First-principles data

In experiments on Ti2Rh (phase not stated), the band gap is 0 eV (a metal, no gap). HSE06 gives Ti2Rh [Fd-3m] a computed band gap of 0.00 eV.

PBEsol gives Mo4Al3 [I4/mmm] a computed band gap of 0.00 eV.

In the lab, V2O5 (Pmmn) shows an optical gap of 2.31 eV (powder, diffuse reflectance). rev-vdW-DF2 predicts that alpha-V2O5 [Pmmn] has a computed band gap of 1.70 eV.

WC gives BaB2HfO6 [R-3] (remark: doubtful: it includes the strain energy of another functional's geometry) an enthalpy of formation of -3.01 eV atom⁻¹.